First-principles data

## cubic K2SiF6 [Fm-3m]
LDA results
cell volume per atom: 13.1 Å^3/atom
observed: volume 14.99 Å³/atom (diffraction)

## ScTaO4 [Cmmm], -1.6% biaxial strain in the (001) plane
PBEsol results
cell volume per atom: 11.6 Å^3/atom

## CdSeO3 [Pnma]
PET-OMat-S (machine-learned potential) results
cell volume per atom: 12.3 Å^3/atom
observed: volume 13.43 Å³/atom (298 K, diffraction)

## NbMoCo4 [F-43m]
SevenNet-0 (machine-learned potential) results
cell volume per atom: 12.5 Å^3/atom

## In3Ga4N7 [R3m]
PET-OMAD-S (machine-learned potential) results
cell volume per atom: 13.1 Å^3/atom

## infinite-layer CaCuO2
PBEsol results
cell volume per atom: 11.5 Å^3/atom

## Cu2CdPbO4 [P4mm]
rev-vdW-DF2 results
cell volume per atom: 14.6 Å^3/atom

## In2AlBi3 [P3m1]
LDA results
cell volume per atom: 34.6 Å^3/atom